Computed values

Calculations on the point defect Pb_{Nb} in NbCrN (space group P4/nmm, tetragonal) (1 in 8) with HSE06 yield a substitution energy of 7.22 eV. Calculations on ScHf5N6 (space group C2/m) with SCAN+rVV10 yield a density of states within about 0.4 eV of the Fermi energy of 0.287 states/eV per atom. Calculations on the (11-20) surface of KZnSb (space group P-6m2) (6.7 Å film) with optPBE-vdW yield a calculated energy gap of 0.60 eV. Calculations on the point defect In_{Bi} in Zr2BiAs (space group P63/mmc, hexagonal) (1 in 8) with rev-vdW-DF2 (remark: doubtful: it includes the strain energy of another functional's geometry) yield a substitution energy of 1.03 eV. Calculations on the point defect V_{Zr}^{×} in NiZrF6 (space group R-3, rhombohedral) (32-atom cell, from the pure elements) with optB88-vdW (remark: doubtful: it includes the strain energy of another functional's geometry) yield a formation energy E_f of 17.52 eV. With RS-DDH, we obtain for the point defect Ba_{Sr} in SrBi2O6 (space group P-31m, trigonal) (1 in 6) a calculated max. energy gap near E_F of 3.467 eV and a calculated HOMO-LUMO gap of 3.467 eV. Experiment gives undoped SrBi2O6 (P-31m) an optical gap of 2.0 eV (diffuse reflectance). Calculations on a (100)-oriented surface of Ga2STe2 (space group Imm2, orthorhombic) (12.3 Å film) with HSEsol+SOC yield a conduction band minimum below the vacuum level of 3.74 eV. With GGA-PBEsol, we obtain for K2MgGeS4 (space group I-42m, tetragonal) a bulk modulus of 29 GPa. With SevenNet-0 (machine-learned potential), we obtain for Mg4ZnNi3O8 (space group P-6m2) (remark: doubtful: the cell and its end members may not have kept one structure) an alloy formation enthalpy from the P3m1 parent compounds MgZnO2 and MgNiO2 of 9.622 meV/atom. Calculations on the (100) surface of NaLaTiO4 (space group P4/nmm) (7.5 Å film) with HSE12s yield an ionization potential (IP) of 6.07 eV. With r²SCAN+rVV10, we obtain for the point defect V_{Fe}^{×} in alpha-ferrous sulfate (space group Cmcm, orthorhombic) (36-atom cell) a cell spin magnetic moment of 22 μB and a maximum atom-resolved spin moment of 3.864 μB. Calculations on neutral vanadium on the Si site in V6AuSi (space group Pm-3, cubic) (32-atom cell, from the pure elements) with r²SCAN yield a formation energy E_f of 1.50 eV. With HISS, we obtain for a (001)-oriented surface of Pt3Sn2 (space group Pnma, orthorhombic) (8.8 Å film) a calculated energy gap of 0.00 eV. With r²SCAN, we obtain for Sn5Ge3Si6 (space group P1, triclinic) a cell length a of 4.163 Å, a lattice parameter b of 7.177 Å and a c-axis length of 12.51 Å. Calculations on a (001)-oriented surface of MgNi4As2 (space group P42/mnm, tetragonal) (5.5 Å film) with HSE06 (remark: doubtful: it includes the strain energy of another functional's geometry) yield a surface energy of 1.51 J/m². With r²SCAN+rVV10, we obtain for Zr3Pt5 (space group P4/mmm, tetragonal) a density of states within about 0.4 eV of the Fermi energy of 0.424 states/eV per atom. Calculations on rock salt strontium polonide with rev-vdW-DF2 yield a Voigt–Reuss–Hill shear modulus of 20.27 GPa, a VRH Young's modulus of 49.96 GPa, a C11 of 75.84 GPa, a C12 of 8.75 GPa, a C44 of 14.29 GPa and a Poisson's ratio ν_H in the Hill approximation of 0.232. With r²SCAN, we obtain for the point defect Ga_{Ge} in RuNiGe4 (space group I4/mcm, tetragonal) (3.12% Ga) a cell length a of 5.860 Å, a c-axis length of 10.49 Å, an average distance from the dopant site to its 6 nearest neighbors of 2.598 Å and a relative change in volume per atom of 0.015 %. Calculations on substitutional vanadium on the S site in KCrS2O8 (space group P-3, trigonal) (1 in 6) with MVS yield a cell spin magnetic moment of 8.009 μB and a maximum atom-resolved spin moment of 2.652 μB. With r²SCAN, we obtain for a neutral Rb vacancy in RbCuCl3 (space group C2/c) (40-atom cell, from the pure elements) a formation energy E_f of 5.18 eV. Calculations on a (001)-oriented surface of FeRh2Al8 (space group Immm, orthorhombic) (5.3 Å film) with r²SCAN (remark: not the ground state) yield a vacuum work function of 4.35 eV. With HISS, we obtain for the point defect V_{Mg}^{×} (4-fold site) in magnesium boron nitride (Mg3BN3) (space group P4/mmm, tetragonal) (56-atom cell) a calculated HOMO-LUMO gap of 0.000 eV, a cell spin magnetic moment of 2 μB and a maximum atom-resolved spin moment of 0.387 μB. With r²SCAN+rVV10, we obtain for the point defect Nb_{W} in Ba2La2ZnW2O12 (space group R-3, rhombohedral) (1 in 4) a substitution energy of 0.64 eV. With PET-OMat-S (machine-learned potential), we obtain for the point defect V_{Br}^{×} in Cs2NaFeBr6 (space group I4/mmm, tetragonal) (30-atom cell, from the pure elements) (remark: not the ground state) a formation energy E_f of 0.79 eV. Calculations on Cd substituting for In (site 4 of 4) in Ca2LaIn9 (space group P4/mmm) (1 in 18) with r²SCAN+SOC yield a density of states within about 0.4 eV of the Fermi energy of 0.461 states/eV per atom. Calculations on the point defect B_{Ga} (site 2 of 2) in Ga4AlN5 (space group Imm2, orthorhombic) (25% B) with HSE06 yield a calculated max. energy gap near E_F of 4.008 eV and a calculated HOMO-LUMO gap of 4.008 eV. As measured, Al0.2Ga0.8N (alloy, wurtzite, P63mc) has a band gap of 3.88 eV (film, 295 K, optical transmission). With MACE-MPA-0 (machine-learned potential), we obtain for BeHg2PbS4 (space group P-42m, tetragonal) a cell volume per atom of 24.8 Å3/atom. With MS-B86bl, we obtain for Mg2Au3Cu (space group Cmmm, orthorhombic) (remark: doubtful: it includes the strain energy of another functional's geometry) a ΔH_f of -0.47 eV per atom. With PET-OMAD-S (machine-learned potential), we obtain for N substituting for C (site 1 of 3) in ZrTi5C6 (space group P-3m1) (1 in 24) a substitution energy of -2.61 eV. Calculations on the point defect Ga_{Ge} (site 1 of 2) in Hf3Ge3N8 (space group C2, monoclinic) (1 in 6) with BEEF-vdW (remark: doubtful: it includes the strain energy of another functional's geometry) yield a substitution energy of 0.34 eV. Calculations on the (010) surface of PtPd2Cu (space group Cmcm) (7.7 Å film) with GGA-PBEsol yield a vacuum work function of 5.26 eV. Calculations on a (11-20)-oriented surface of SrCuBi (space group R3m, rhombohedral) (6.9 Å film) with PET-OMat-S (machine-learned potential) yield a surface energy of 0.59 J/m².